We ran DFT (r2SCAN) on Ru2TiSi (Fm-3m) and found that its net magnetic moment is 0.00 μB/atom.

When cuprite-type gold(I) oxide is calculated with DFT (r2SCAN), the volume is 17.6 Å³/atom.

When VGeSb (P4/nmm) is calculated with DFT (r2SCAN), the spin polarisation of the current, negative for the minority spin is 0.0 %, the lowest plasma frequency of any direction is 1.54 eV, the highest plasma frequency of any direction is 1.80 eV, the resistivity times mean free path is 54.0 10⁻¹⁶ Ω m², the resistivity times mean free path, along the best axis is 46.2 10⁻¹⁶ Ω m² and the resistivity times mean free path, along the worst axis is 81.8 10⁻¹⁶ Ω m².

We ran DFT (r2SCAN) on ZrMnAs (F-43m) and found that its largest atomic moment is 2.55 μB, its magnetisation is 0.43 T, its size of the spin polarisation at Fermi level is 100 % and its lead of parallel spins over the best other order is 16 meV per magnetic atom.

We ran vdW-DF-cx on RbAgTe (P213) and found that its volume is 35.0 Å³/atom.

We ran r²SCAN+rVV10 on Ca5MgP4 (P21/m) and found that its lowest optical vibration at Γ is 70 cm⁻¹ and its highest vibration at Γ, with the longitudinal shift is 396 cm⁻¹.

We ran isotropic Eliashberg theory in PBEsol on BaRhPbBi (Cmcm) and found that its superconducting temperature by isotropic Eliashberg theory is 0.7 K.

We ran r²SCAN+rVV10 on Sn3Se2Br2 (P21/m) and found that its net magnetic moment is 0.00 μB/atom.

We ran Boltzmann equation in PET-MAD (on a structure that the potential relaxed and DFT didn't) on HfS3 (P21/m) (temperature: 300) and found that its free path beyond which half of the heat is carried at 300 K by the Boltzmann equation in a learned potential is 90.8 nm.

When CaFeAsH (P4/nmm) is calculated with DFT (r2SCAN), the density is 4.50 g/cm³, the energy above competing phases is -16 meV/atom and the cohesive energy is 3.69 eV/atom.

When cubic YSn3 is calculated with DFT (r2SCAN), the formation energy is -0.40 eV/atom. When it is measured, the formation enthalpy is -209.2 kJ/mol (calorimetry).

When Na2Zn2O3 (C2/m) is calculated with DFT (r2SCAN), the volume is 12.9 Å³/atom. As measured, Na2Zn2O3 (P21/c) has a volume of 12.91 Å³/atom (diffraction).

When RhSCl (Pmmn) is calculated with r²SCAN+rVV10, the volume is 19.7 Å³/atom.

When TaSe2 (Fd-3m) is calculated with DFT (r2SCAN), the width of the hyperbolic range of photon energy is 0.00 eV, the chroma C* is 19, the lightness L* is 61, the redness a* is 1, the yellowness b* is 19 and the least plasma energy over polarisations is 3.71 eV.

When rutile zinc fluoride (P42/mnm) is calculated with Boltzmann equation in r²SCAN, the mean lattice thermal conductivity in r2SCAN at 300 K is 7.77 W/(m K).

When ordered Ga0.125Al0.875 (P4/mmm) is calculated with PBEsol, at 300 K with vibrations, the volume at 300 K with vibrations by PBEsol is 16.64 Å³ per atom.

We ran G0W0 from r²SCAN (with r²SCAN's spin-orbit coupling added) on Y(CO3)Cl (P-6m2) and found that its theoretical least direct gap by G0W0 with spin-orbit coupling is 8.02 eV and its theoretical excess of the least direct gap over the band gap by G0W0 with spin-orbit coupling is 0.00 eV.

We ran PBEsol, at 300 K with vibrations on HoTa4C5 (I4/m) and found that its volume at 300 K with vibrations by PBEsol is 11.64 Å³ per atom.

When SrCaSn (Pnma) is calculated with DFT (r2SCAN), the hole mass in the heaviest direction is 2.22 mₑ, the density-of-states mass of the holes is 1.08 mₑ, the holes' distance to the next band at their edge is 0.36 eV, the holes' least distance to the next band, among the states near their edge is 0.14 eV, the contrast between the electrons' and the holes' directions is 49.6 and the mean mass of the heavier carrier is 0.57 mₑ.

We ran DFT (r2SCAN) on ScSe2S (Cmcm) and found that its width of the hyperbolic range of photon energy is 1.96 eV, its chroma C* is 15, its lightness L* is 80, its redness a* is 12, its yellowness b* is 9 and its least plasma energy over polarisations is 0.39 eV.

When K2NiF4-type K2MgF4 is calculated with DFT (r2SCAN), the formation energy is -3.39 eV/atom.

We ran DFT (r2SCAN) on ordered YTe0.5Se1.5 (Imm2) and found that its density is 5.69 g/cm³, its energy above competing phases is 109 meV/atom, its cohesive energy is 4.74 eV/atom and its states at Fermi level is 0.24 per eV per atom.

When Al2SiO5 (Imm2) is calculated with DFT (r2SCAN), the net magnetic moment is 0.00 μB/atom.

When Rb2LiGdCl6 (Fm-3m) is calculated with r²SCAN+rVV10, the theoretical band gap is 4.30 eV.